BLYP+D3 predicts that Cd3MgS2Te2 [Pmm2] (+1.6% biaxial strain in the (100) plane, other dimensions held) has a hole mass (harmonic mean over directions) of 0.273 m_e, an energy relative to the unstrained cell of 5.240 meV/atom and a mean in-plane stress, positive in tension of 1.707 GPa.
rVV10 predicts that Sn3Ge3Cl16 [P1] (+3% uniaxial strain along [100]) has a hole mass (harmonic mean over directions) of 1.419 m_e, an energy relative to the unstrained cell of 2.029 meV/atom and a uniaxial stress, positive in tension of 0.799 GPa.
DFT (r2SCAN) predicts that Sb3N5 [C2/c, monoclinic] (remark: doubtful: the gap is so narrow that the bands may be inverted) has a hole mass (harmonic mean over directions) of 0.294 m_e.
LAK gives Zn2CdSe3 [Cmc21, orthorhombic] (on the lattice of Zn2CdS3) a hole mass (harmonic mean over directions) of 0.391 m_e.
DFT (PBEsol) predicts that ScAl6GaAs8 [P3m1, trigonal] has a hole mass (harmonic mean over directions) of 0.278 m_e.
hybrid DFT (HSE06) predicts that BaPdS2 [Cmcm] (-3% biaxial strain in the (001) plane, other dimensions held) (remark: doubtful) has a hole mass (harmonic mean over directions) of 1.399 m_e.
PBEsol+D3 gives C26H12Te8 [P-1, triclinic] a hole mass (harmonic mean over directions) of 1.345 m_e.
DFT (PBEsol) gives Ag2HfSe3 [C2/m, monoclinic] (at 2 GPa) a hole mass (harmonic mean over directions) of 0.619 m_e.
DFT-LDA predicts that C20H8N2S4 [P21, monoclinic] has a hole mass (harmonic mean over directions) of 4.145 m_e.
TASK gives HgSe [P3221] (+2.4% uniaxial strain along [1-100], other dimensions held) a hole mass (harmonic mean over directions) of 1.405 m_e. In experiments on unstrained HgSe (zinc blende, F-43m), the hole mass is 0.78 m_e (single value).
LDA+SOC gives WS2 [P-6m2, hexagonal] (at 3 GPa) a hole mass (harmonic mean over directions) of 0.831 m_e. When WS2 (single layer, P63/mmc) is measured, the hole mass is 0.4 m_e (monolayer, film, 110 K, ARPES).
MS2 gives Cs2RbTl3I6 [C2/m] (remark: doubtful) a hole mass (harmonic mean over directions) of 2.931 m_e.
HLE17 predicts that La2PbI2 [R-3m] (+1% biaxial strain in the (001) plane) (remark: doubtful) has a hole mass (harmonic mean over directions) of 2.005 m_e.
r²SCAN+rVV10 gives LaNiO6Br [P312, trigonal] (remark: not the ground state; doubtful) a hole mass (harmonic mean over directions) of 4.051 m_e.
DFT (PBEsol) predicts that Rb2LaYTe4 [P2/m, monoclinic] has a hole mass (harmonic mean over directions) of 0.398 m_e, a shear modulus (Hill average) of 16.18 GPa, a Young's modulus (Hill average) of 40.76 GPa, a Poisson's ratio (Hill average) of 0.260 and a longitudinal speed of sound in a polycrystal of 3.161 km/s.
DFT (PBEsol) gives TlGaTe2 [Ama2, orthorhombic] (remark: doubtful: the gap is so narrow that the bands may be inverted) a hole mass (harmonic mean over directions) of 0.351 m_e. When TlGaTe2 (I4/mcm) is measured, the hole mass is 0.73 m_e (Hall effect analysis).
mBJ predicts that ScGeIO6 [P312, trigonal] (remark: doubtful: the cell's symmetry or starting geometry may have kept it from a lower structure) has a hole mass (harmonic mean over directions) of 0.660 m_e and a median energy of the optical transitions of 8.111 eV.
DFT (r2SCAN) gives YCuSTe [P21/c, monoclinic] (+0.75% shear strain between [010] and [100]) a hole mass (harmonic mean over directions) of 0.457 m_e, an energy relative to the unstrained cell of 0.140 meV/atom and a shear stress of 0.277 GPa.
DFT-LDA predicts that C7H3ClN2O2 [P-1] (at 1.5 GPa) (remark: doubtful) has a hole mass (harmonic mean over directions) of 3.894 m_e.
WC gives PbB2Te4 [I422, tetragonal] a hole mass (harmonic mean over directions) of 0.308 m_e and an elastic constant C33 of 115.6 GPa.
r²SCAN+D3(BJ) gives ordered In0.5Ga0.5Se0.5Te0.5 [P-6m2, hexagonal] a hole mass (harmonic mean over directions) of 0.356 m_e.
DFT (PBEsol) gives K4HgP2 [R-3m, rhombohedral] (+0.5% biaxial strain in the (11-20) plane) (remark: doubtful) a hole mass (harmonic mean over directions) of 2.257 m_e.
DFT (PBEsol) predicts that Na2AuCoO4 [Pm] (+1% biaxial strain in the (100) plane) (remark: doubtful) has a hole mass (harmonic mean over directions) of 4.366 m_e.
mBEEF gives Kr [Fm-3m, cubic] (+2% biaxial strain in the (111) plane) (remark: doubtful) a hole mass (harmonic mean over directions) of 3.034 m_e.
OFR2 gives Li2TlGaSe4 [Aem2, orthorhombic] a hole mass (harmonic mean over directions) of 0.782 m_e.
LAK predicts that Ge6SnSe8 [R-3, rhombohedral] (+3.6% shear strain between [1-100] and [0001]) (remark: doubtful) has a hole mass (harmonic mean over directions) of 0.949 m_e.
TM predicts that AlAsSe [P21/m, monoclinic] has a hole mass (harmonic mean over directions) of 0.825 m_e.
DFT (PBEsol) predicts that chalcopyrite LiAlTe2 has a hole mass (harmonic mean over directions) of 0.413 m_e.
rVV10 gives C16H6Cl2N4 [P21/c, monoclinic] (at 4 GPa) a hole mass (harmonic mean over directions) of 1.774 m_e.
MVS predicts that Li2O [Pnma] (remark: doubtful) has a hole mass (harmonic mean over directions) of 1.578 m_e.
r²SCAN+D3(BJ)-ATM+SOC predicts that CIN [R3m, rhombohedral] (at 2 GPa) (remark: doubtful) has a hole mass (harmonic mean over directions) of 1.203 m_e.
r²SCAN-L gives ordered In0.2Al0.8P0.8Sb0.2 [R3m, rhombohedral] (+3% biaxial strain in the (0001) plane) a hole mass (harmonic mean over directions) of 0.309 m_e, an energy relative to the unstrained cell of 19.48 meV/atom and a mean in-plane stress, positive in tension of 4.393 GPa.